Hf2MoC3 in P-3m1; r2SCAN; ρ 11.59 g/cm3; formation energy with respect to competing phases 79 meV per atom; cohesive energy Ec 7.61 eV/atom; total density of states (TDOS) at EF 0.21 per eV per atom
HfZn₃ in Cmcm; r2SCAN; total magnetic moment per atom 0.00 Bohr magnetons per atom
Zr4RuPd in I422; r2SCAN; ρ 7.85 g/cm3; formation energy with respect to competing phases 82 meV per atom; cohesive energy Ec 5.93 eV/atom; total density of states (TDOS) at EF 1.40 per eV per atom
6H-silicon carbide; a search for surface states (r²SCAN) (remark: may differ on a face or cut of like energy); semilocal-DFT surface bandgap 1.12 eV
CeCuSn in P6₃/mmc; r2SCAN (remark: the magnetic order is undecided); total magnetic moment per atom 0.35 Bohr magnetons per atom [measured: saturation moment per atom 0.3333 μB (in a saturating field, 5 K, VSM magnetisation at 80 kOe)]
Zr2Se in P63/mmc, (10-12) surface; r2SCAN; surface energy 1.54 J/m²
CaAl2O4 in P21/m; PBE0; theoretical VBM–CBM gap 7.66 eV
Sc2RuIn in P4/mmm; r2SCAN; total magnetic moment per atom 0.00 Bohr magnetons per atom
Ba₃Ta₆Si₄O₂₆(101̄0) surface in P6̄2m; r2SCAN; surface energy 1.15 J/m²
NaCl-type lanthanum nitride; r2SCAN; theoretical smallest direct band-gap energy Eg,dir 0.20 eV
Ni16MnSn15O48 in R3; r²SCAN+U; theoretical VBM–CBM gap 2.30 eV
TaSn₂(0 1 1) surface in Fddd; LDA; surface energy 1.36 J/m²